Ca2HfO4 [Pbam, no. 55] / r2SCAN meta-GGA / calculated band gap: 4.40 eV
YRu2GeSi, (100) surface slab, ≈8 Å thick, Ru → Ni substitution at the outermost Ru sites / DFT (PBEsol) / calculated band gap: 0.00 eV
Al5P2AsSb2(11-20) surface [R3m, no. 160], 8.2 Å slab / r2SCAN meta-GGA / calculated band gap: 1.17 eV
In4GaP4As(010) surface [Imm2, no. 44], 6.2 Å slab / HSE06 hybrid DFT / calculated band gap: 0.85 eV
SrMg2AuGa(100) surface [I4mm, no. 107], 8.9 Å slab / optB88-vdW / calculated band gap: 0.00 eV
ThOPo [P4/nmm, no. 129] / HSE06+D3(BJ) / calculated band gap: 1.16 eV
Ru2NiCuAl4(100) surface [I4mm, no. 107], 4.0 Å slab / HSE06 hybrid DFT / calculated band gap: 0.00 eV
Ca2Ni2Zn(100) surface [Immm, no. 71], 6.1 Å slab / r2SCAN+rVV10 / calculated band gap: 0.00 eV
V2Co3Pt [Cmmm, no. 65] / DFT (PBEsol) (remark: doubtful: it relaxed to a cell whose proportions differ from the given one's by over 8%) / calculated band gap: 0.00 eV
Pd8CuGe2 [Immm, no. 71] / HSE06 hybrid DFT / calculated band gap: 0.00 eV
Rb2PdN2O4Cl2 [Cmce, no. 64] / HISS / calculated band gap: 4.40 eV
BeZn3Se2S2 [Cmm2, no. 35] / DFT (PBEsol) / calculated band gap: 2.11 eV
Ga2S2Te(010) surface [Cc, no. 9], 10.4 Å slab / r2SCAN meta-GGA / calculated band gap: 1.21 eV
TaNb2W6Al3 [Immm] / PBEsol+DMFT / calculated band gap: 0.00 eV
NaTl2CrCl6 [P-3m1], (10-10) surface, 6.0 Å film / DFT (PBEsol) / calculated band gap: 1.57 eV
Ni6Zn2N [Fm-3m], (111) surface, 16.6 Å film / BEEF-vdW / calculated band gap: 0.00 eV
Ga4SiGeTe2 [I-4] / HSE06 hybrid DFT / calculated band gap: 1.30 eV
Pb3Sn2S3Se2 [I4mm, no. 107] / HSE06 hybrid DFT / calculated band gap: 0.45 eV
Y3Cu2In3(10-10) surface [P-62m, no. 189], 6.5 Å slab / HSE06 hybrid DFT / calculated band gap: 0.00 eV
Li2TlAsSe4 [I-42m, no. 121] / DFT-LDA / calculated band gap: 0.51 eV
HfPd5Cu2 [I4/mmm, no. 139] / r2SCAN meta-GGA / calculated band gap: 0.00 eV
SrSi2 [P-3m1, no. 164] / DFT (PBEsol) / calculated band gap: 0.00 eV [experiment: SrSi2 (P4132): band gap = 0.04 eV (infrared optical conductivity)]
TiCuNiAl [F-43m, no. 216] / PBEsol+DMFT / calculated band gap: 0.00 eV
La4Cu2O(100) surface [I4/mmm, no. 139], 12.3 Å slab / HSE06 hybrid DFT / calculated band gap: 0.00 eV